Simulation summary

Within LDA (VWN), tetrairon nitride [Pm-3m, no. 221] is found to have a N(E) within ~0.2 eV of EF of 1.108 states/eV per atom, a spin polarization near the Fermi level of -20.31 % and a maximum site-projected spin moment of 2.818 μB. When it is measured, the ordered moment is 2.01 μB (γ', for Fe, Fe(II) face-centre site, neutron or hyperfine field). AuIn3Pd4 [P-6m2, no. 187] (keeping the AuAg4In3 lattice) was studied in DFT (PBEsol) (remark: doubtful), where its N(E) within ~0.2 eV of EF equals 0.692 states/eV per atom. Within r2SCAN+D3(BJ), GaSbSe2Te [C2/m, no. 12] is found to have a N(E) within ~0.2 eV of EF of 0.275 states/eV per atom. FeNi2Rh [Fm-3m, no. 225] was studied in DFT (PBE) (remark: doubtful: a missing or small moment may come from starting with too little spin, or none), where its N(E) within ~0.2 eV of EF equals 1.813 states/eV per atom and its average Fermi velocity equals 2.378 10⁵ m/s. AlB3N2P2 [P3m1, no. 156] was studied in DFT-LDA, where its N(E) within ~0.2 eV of EF equals 0.165 states/eV per atom. Within DFT (PBE), titanium nitride (+2% (001) biaxial strain) is found to have a N(E) within ~0.2 eV of EF of 0.426 states/eV per atom, an average Fermi velocity of 6.992 10⁵ m/s, an E(ε) − E(0) of 14.23 meV atom⁻¹ and a mean biaxial stress (tension positive) of 11.19 GPa. RhTi [Pm-3m, no. 221] (keeping the FeRh lattice) was studied in AM05, where its N(E) within ~0.2 eV of EF equals 1.232 states/eV per atom and its average Fermi velocity equals 3.815 10⁵ m/s. Within RPBE, A15 AuZr3 is found to have a N(E) within ~0.2 eV of EF of 1.083 states/eV per atom. In2O6PbZn [P-6m2, no. 187] was studied in DFT (PBE), where its N(E) within ~0.2 eV of EF equals 0.231 states/eV per atom. Within DFT (PBEsol), FeB [Pnma] (-1.5% uniaxial strain along [100]) is found to have a N(E) within ~0.2 eV of EF of 0.817 states/eV per atom, a spin polarization near the Fermi level of -78.87 %, a maximum site-projected spin moment of 1.140 μB, an E(ε) − E(0) of 1.153 meV atom⁻¹ and a uniaxial tensile stress (negative in compression) of -3.053 GPa. Experiment gives unstrained FeB (Pnma) an ordered moment of 1.1 μB (for Fe, 4 K, magnetisation). Within PBE+D3(BJ), 1T-NiTe2 [P-3m1] is found to have a N(E) within ~0.2 eV of EF of 0.533 states/eV per atom, an average Fermi velocity of 6.173 10⁵ m/s, an unscreened plasma energy averaged over polarisation directions of 5.471 eV, an intraband plasma frequency ωp (E ∥ ab) of 5.551 eV, a Drude plasma frequency for light polarized along c of 5.307 eV and a ρ0λ averaged over transport directions of 12.22 10⁻¹⁶ Ω m². Ge2Si2TaTi3 [Pmmm, no. 47] was studied in DFT (PBE) (remark: doubtful: the average over energy may be far from the value at the Fermi level itself, and can even change the other way), where its N(E) within ~0.2 eV of EF equals 0.623 states/eV per atom. Within DFT (PBEsol), B2CoMnPt2 [Cm, no. 8] (keeping the MnFe2CoB2 lattice) is found to have a N(E) within ~0.2 eV of EF of 0.774 states/eV per atom, a spin polarization near the Fermi level of -29.19 % and a maximum site-projected spin moment of 1.228 μB. Within vdW-DF-cx, HfN3Zr2 [P-3m1, no. 164] is found to have a N(E) within ~0.2 eV of EF of 0.292 states/eV per atom. Within DFT (PBE), IrNi3Ru4 [Fmm2, no. 42] ((010)-plane biaxial strain: -3%, cell clamped out of plane) is found to have a N(E) within ~0.2 eV of EF of 1.244 states/eV per atom. AlP3Sc2 [Immm, no. 71] was studied in r2SCAN+rVV10, where its N(E) within ~0.2 eV of EF equals 0.091 states/eV per atom. Hf3P2S3 [P-62m, no. 189] (-0.5% (0001) biaxial strain) was studied in DFT (PBE), where its N(E) within ~0.2 eV of EF equals 0.153 states/eV per atom, its E(ε) − E(0) equals 1.190 meV atom⁻¹ and its mean biaxial stress (tension positive) equals -1.662 GPa. hcp Al [P63/mmc] was studied in rSCAN, where its N(E) within ~0.2 eV of EF equals 0.384 states/eV per atom and its average Fermi velocity equals 15.33 10⁵ m/s. L12 HfRh3 was studied in DFT (PBE), where its N(E) within ~0.2 eV of EF equals 0.924 states/eV per atom, its average Fermi velocity equals 4.140 10⁵ m/s, its VRH shear modulus G equals 115.0 GPa, its Hill-averaged Young's modulus equals 293.4 GPa, its C11 equals 323.4 GPa and its C12 equals 165.6 GPa. AuPd [R-3m, no. 166] (+3.6% (10-10) biaxial strain) was studied in DFT-LDA, where its N(E) within ~0.2 eV of EF equals 0.640 states/eV per atom, its average Fermi velocity equals 5.238 10⁵ m/s, its E(ε) − E(0) equals 25.59 meV atom⁻¹ and its mean biaxial stress (tension positive) equals 7.687 GPa. OsPTi [P-62m, no. 189] (-3% (10-10) biaxial strain) was studied in DFT (PBEsol) (remark: doubtful: the average over energy may be far from the value at the Fermi level itself, and can even change the other way), where its N(E) within ~0.2 eV of EF equals 0.701 states/eV per atom. AgAuIn [P63/mmc, no. 194] was studied in DFT (PBEsol), where its N(E) within ~0.2 eV of EF equals 0.225 states/eV per atom. CaHg2Bi2 [P-3m1] was studied in DFT (PBEsol), where its N(E) within ~0.2 eV of EF equals 0.315 states/eV per atom. CoPtW6 [Pm-3, no. 200] was studied in revPBE, where its N(E) within ~0.2 eV of EF equals 1.031 states/eV per atom, its spin polarization near the Fermi level equals -14.49 % and its maximum site-projected spin moment equals 1.069 μB.